ErGeH (space group Cmcm) by r2SCAN+rVV10 -> G 57 GPa, modulus of elasticity 143 GPa
GdTiTaO6 (space group P312, trigonal) by r²SCAN -> G 74 GPa, modulus of elasticity 192 GPa
RbY3Te4 (space group P6_3/mmc, hexagonal) by r2SCAN+rVV10 -> G 20 GPa, modulus of elasticity 52 GPa
GdNiC2 (space group Amm2, orthorhombic) by r²SCAN -> G 100 GPa, modulus of elasticity 249 GPa
TiAsTe (space group Immm, orthorhombic) by r²SCAN -> G 69 GPa, modulus of elasticity 164 GPa
Ba2TeCl2 (space group P-3m1, trigonal) by r2SCAN+rVV10 -> G 15 GPa, modulus of elasticity 39 GPa
SrNiAl4 (space group Pmma, orthorhombic) by r²SCAN -> G 50 GPa, modulus of elasticity 116 GPa
Ag2GaBS4 (space group I-4, tetragonal) by r²SCAN -> G 22 GPa, modulus of elasticity 59 GPa
YbZnIn (space group P6_3/mmc, hexagonal) by r²SCAN -> G 38 GPa, modulus of elasticity 92 GPa
Nb2C (space group P-3m1) by r2SCAN+D4 -> G 100 GPa, modulus of elasticity 263 GPa
Ba5CdZn2 (space group I4/mcm, tetragonal) by r2SCAN+rVV10 -> G 7 GPa, modulus of elasticity 19 GPa
Ba2CaCoV2F14 (space group C2/c) by r2SCAN+U -> G 30 GPa, modulus of elasticity 79 GPa
NbTe3 (space group Cmcm, orthorhombic) by r2SCAN+rVV10 -> G 26 GPa, modulus of elasticity 65 GPa
Ca2BN2F (space group Pnma) by r²SCAN -> G 31 GPa, modulus of elasticity 84 GPa
V3O4F2 (space group Pmn2_1, orthorhombic) by r2SCAN+U -> G 88 GPa, modulus of elasticity 229 GPa
PtSeO4 (space group P42/m) by r²SCAN -> G 16 GPa, modulus of elasticity 41 GPa
Sr6GaN5 (space group P6_3/mcm, hexagonal) by r2SCAN+rVV10 -> G 32 GPa, modulus of elasticity 83 GPa
HgSbP (space group P3m1, trigonal) by r2SCAN+rVV10 -> G 16 GPa, modulus of elasticity 43 GPa
Co2(SeO3)F2 (space group Pnma, orthorhombic) by r2SCAN+U -> G 43 GPa, modulus of elasticity 109 GPa
CoSb2O6 (space group P-31m, trigonal) by r2SCAN+U -> G 66 GPa, modulus of elasticity 171 GPa
InSiO3 (space group P-31m, trigonal) by r²SCAN -> G 60 GPa, modulus of elasticity 155 GPa
Gd2ZnTiO6 (space group P21/c) by r2SCAN+U -> G 76 GPa, modulus of elasticity 201 GPa
α-SrCN2 (space group Pnma) by r²SCAN -> G 17 GPa, modulus of elasticity 47 GPa
W2B (space group I4/m, tetragonal) by GGA-PBEsol -> G 168 GPa, modulus of elasticity 435 GPa
MnNi7 (space group Fm-3m, cubic) by r²SCAN -> G 104 GPa, modulus of elasticity 266 GPa
Cr3S4-type FeTi2S4 (space group C2/m) by r²SCAN -> G 50 GPa, modulus of elasticity 122 GPa
Hf2AlN MAX phase by GGA-PBEsol -> G 116 GPa, modulus of elasticity 283 GPa
phenacite (Be2SiO4) by r²SCAN -> G 104 GPa, modulus of elasticity 264 GPa; vs measured: shear modulus = 98.9 GPa (isotropic average of measured elastic constants)
Ag3GeO4 (space group P-1, triclinic) by r²SCAN -> G 15 GPa, modulus of elasticity 42 GPa
Fe3Si (space group Pm-3n, cubic) by r²SCAN -> G 103 GPa, modulus of elasticity 259 GPa; vs measured: Fe3Si (Fm-3m): shear modulus = 88 GPa (experimental value quoted from Rausch and Kayser), Young's modulus = 203.07 GPa
LiYbPb (space group P-6m2, hexagonal) by r²SCAN -> G 34 GPa, modulus of elasticity 79 GPa
HgCd4S5 (space group I-4, tetragonal) by r²SCAN -> G 17 GPa, modulus of elasticity 46 GPa